Calculated properties

We ran DFT (PBEsol) on zircon-type scandium(III) phosphate (+1.5% strain applied along the [110] axis) and found that its average volume per atom is 10.5 Å3/atom. As measured, unstrained ScPO4 (I41/amd) has a volume of 10.50 Å³/atom (diffraction).